Simulation summary

crystal & symmetry & method & result & observed \\
\hline
rock-salt PbSe & No. 225 & r²SCAN+rVV10 & average volume per atom 28.9 Å³ per atom & volume = 28.45 Å³/atom (120 K, diffraction) \\
LuRuAl & No. 63 & DFT (r2SCAN) & ΔH$_f$ -0.63 eV per atom & - \\